fluorite CdF2 (space group Fm-3m), +1.6% biaxial strain in the (001) plane, other dimensions held by HSE06@PBE -> theoretical band gap 4.98 eV; vs expt.: unstrained CdF2 (Fm-3m): band gap = 8.0 eV (approximate)
half-Heusler hafnium nickel tin by HSE06 hybrid DFT -> theoretical band gap 0.49 eV; vs expt.: band gap = 0.49 eV (roughly, above 200 K, from the activation of conduction, on a single crystal)
cubic Li₂O (lithia) (space group Fm3̄m, #225), under biaxial strain of -1% in the (001) plane by HSE06@PBE -> theoretical band gap 6.69 eV; vs expt.: unstrained Li2O (Fm-3m): band gap = 8.0 eV
trigonal GaTaN₂ (space group P3m1, #156), fixed TaAlN₂ cell by DFT-LDA -> theoretical band gap 0.00 eV
tetragonal ZnMgO₂ (space group P4̄m2, #115) by GW (G0W0 from PBEsol) -> theoretical band gap 3.78 eV; vs expt.: Mg0.5Zn0.5O (alloy): band gap = 4.5 eV (film)
α-quartz silicon dioxide, under biaxial strain of -2.4% in the (0001) plane by HSE06@PBE -> theoretical band gap 7.81 eV; vs expt.: unstrained SiO2 (quartz, P3121): band gap = 9.0 eV (approximate)
cubic BeTe (beryllium telluride) (space group F4̄3m, #216), P = 6 GPa by PBE0@PBE -> theoretical band gap 3.01 eV; vs expt.: BeTe (F-43m) at ambient pressure: band gap = 2.8 eV (indirect)
AlBAs2 (space group P-4m2) by HSE06 hybrid DFT -> theoretical band gap 1.41 eV
2H-zinc sulphide, under biaxial strain of +0.8% in the (0001) plane by HSE03 -> theoretical band gap 3.31 eV; vs expt.: unstrained ZnS (2H, P63mc): band gap = 3.91 eV (2 K, gap at Gamma)
cubic KRbTe (space group F4̄3m, #216) by GW (G0W0 from PBE) -> theoretical band gap 3.60 eV
cubic PbCa₃O (space group Pm3̄m, #221), fixed Ba₃PbO cell by DFT (PBEsol) -> theoretical band gap 0.00 eV
Ag3In (space group Pmm2) by PBE+D3(BJ) -> theoretical band gap 0.00 eV
CsAu (space group Pm-3m), +1% biaxial strain in the (001) plane, other dimensions held by PBEsol+D3(BJ) -> theoretical band gap 0.61 eV; vs expt.: unstrained CsAu (Pm-3m): band gap = 2.5 eV
D03 AlCu₃, P = 15 GPa by r2SCAN meta-GGA -> theoretical band gap 0.00 eV
LiBGeO4 (space group I-4), at 3 GPa by GW (G0W0 from PBE) -> theoretical band gap 7.66 eV
zinc-blende SiGe, biaxially strained by -2.4% in the (001) plane, cell otherwise fixed by B3LYP -> theoretical band gap 1.60 eV; vs expt.: Si0.5Ge0.5 (alloy, amorphous): optical gap = 1.45 eV (film, hydrogenated a-Si,Ge:H, about 50 at.% Ge, glow discharge, Tauc plot)
zinc-blende cadmium telluride, biaxially strained by +2.25% in the (111) plane, cell otherwise fixed by HSE06 hybrid DFT -> theoretical band gap 1.20 eV; vs expt.: unstrained CdTe (β, F-43m): band gap = 1.44 eV (300 K)
orthorhombic AlRu₃ (space group Immm, #71) by LAK -> theoretical band gap 0.00 eV
fluorite calcium fluoride by GLLB-SC -> theoretical band gap 13.04 eV; vs expt.: band gap = 12.2 eV (fluorite, low temperature)
rhombohedral potassium niobium oxide (space group R3m, #160), +0.5% [0001] uniaxial strain by DFT (PBEsol) -> theoretical band gap 2.15 eV
hexagonal SiSn (space group P6₃mc, #186), under biaxial strain of +1.5% in the (0001) plane by PBE0 -> theoretical band gap 1.24 eV
zinc-blende indium(III) phosphide (space group F4̄3m, #216), uniaxial [111] strain of +2.4%, laterally clamped by GW (G0W0 from PBE) -> theoretical band gap 0.94 eV; vs expt.: unstrained InP (F-43m): band gap = 1.3 eV (300 K)
cubic LiNa₃Cl₄ (space group Pm3̄m, #221) by optB88-vdW -> theoretical band gap 5.38 eV
antifluorite lithium sulphide (space group Fm3̄m, #225), under biaxial strain of +1.5% in the (110) plane by HSE06@PBE -> theoretical band gap 4.26 eV
ScInAlN3 (space group P3m1), +1% uniaxial strain along [0001] by HSE03 -> theoretical band gap 2.65 eV
CaAl2Si2-type Cd₂BaAs₂ (space group P3̄m1, #164), fixed BaMg₂As₂ cell by HSE06@PBE -> theoretical band gap 0.97 eV; vs expt.: unstrained Cd2BaAs2 (P-3m1): band gap = 0.73 eV (powder, photoluminescence)
wurtzite zinc(II) oxide by r2SCAN meta-GGA -> theoretical band gap 1.23 eV; vs expt.: band gap = 3.3 eV (hexagonal)
Al3N2As (space group P3m1), on the lattice of Al3N2P by WC -> theoretical band gap 0.00 eV
cubic NaCs₃I₄ (space group Pm3̄m, #221) by HSE06 hybrid DFT -> theoretical band gap 4.19 eV
tetragonal InGaN₂ (space group I4̄2d, #122) by r2SCAN meta-GGA -> theoretical band gap 0.86 eV; vs expt.: In0.5Ga0.5N (alloy, wurtzite, P63mc): band gap = 1.75 eV (film, 295 K, optical absorption)
rhombohedral Ba₂N (dibarium nitride) (space group R3̄m, #166), under +6.75% shear between [112̄0] and [0001] by revPBE -> theoretical band gap 0.00 eV; vs expt.: unstrained Ba2N (R-3m): band gap = 0 eV (metallic, no gap)
rock-salt lead(II) selenide, under biaxial strain of -1% in the (111) plane by PBE+SOC -> theoretical band gap 0.00 eV; vs expt.: unstrained PbSe (rocksalt, Fm-3m): band gap = 0.18 eV (82 K, optical absorption)